Computed values

[DFT-PBEsol] Zn₅S₃Te₂ (space group C2, monoclinic): lattice constant a = 12.57 Å, lattice constant b = 5.635 Å, lattice constant c = 8.899 Å, density = 5.042 g/cm³, mean distance to the nearest neighbour = 2.386 Å, β of the conventional cell = 134.9 °
[PBE+D3(BJ)] HfSnO₄ (space group P-3m1, trigonal), ε_biax = -2% in the (0001) plane: strain normal to the (0001) plane = 1.309 %
[PBE+D3] SrBiSbO6 (space group P312), at 5 GPa: volume = 15 Å³/atom
[DFT-PBEsol] W₃Hf₅Si₆Ge₂ (space group Pmm2, orthorhombic): density of states within about 0.4 eV of the Fermi level = 0.445 states/eV per atom
[MACE-MPA-0 (machine-learned potential)] β-Sn (space group I41/amd): bulk modulus = 46 GPa; vs lab value: bulk modulus = 55.4 GPa (tetragonal, 298 K)
[WC] cubic boron monoarsenide (space group F-43m, cubic): hole mass (harmonic mean over directions) = 0.229 m_e
[DFT-PBEsol] NiPO₃ (space group R3m, rhombohedral) (remark: doubtful): lattice constant c = 7.147 Å, mean distance from the Ni site to its 3 nearest neighbours = 1.901 Å
[vdW-DF] cubic perovskite strontium titanium trioxide, +2% uniaxial strain parallel to [001] (remark: without LO-TO splitting): highest zone-center phonon frequency = 500 cm-1; vs lab value: unstrained SrTiO3 (cubic perovskite, Pm-3m): highest zone-centre phonon = 544 cm⁻¹ (single crystal, 300 K, infrared ellipsometry)
[DFT-PBEsol] Cu₂CoNi (space group Fm-3m, cubic), pressure: 6 GPa: density of states within about 0.2 eV of the Fermi level = 1.325 states/eV per atom, spin polarisation near the Fermi level = -77.82 %, largest spin moment on one atom = 1.534 μB
[DFT-r2SCAN] ThHg₂ (space group P6₃/mmc, hexagonal), (10-10) in-plane biaxial strain of -3.6%, no out-of-plane cell relaxation: lowest optical phonon at the zone centre (negative if imaginary) = 62.49 cm⁻¹
[SevenNet-l3i5+D3(BJ) (machine-learned potential)] Al₂PAs (space group P-4m2, tetragonal): elastic constant C44 = 50.17 GPa, Poisson's ratio (Hill average) = 0.318, Vickers hardness (empirical estimate) = 5.499 GPa, longitudinal speed of sound in a polycrystal = 6.628 km/s, transverse speed of sound in a polycrystal = 3.425 km/s, elastic Debye temperature = 411.3 K
[optB88-vdW] CaCN2 (space group R-3m) (remark: without LO-TO splitting): highest zone-center phonon frequency = 2012 cm-1; vs lab value: highest zone-centre phonon = 2031 cm⁻¹ (powder, IR absorption)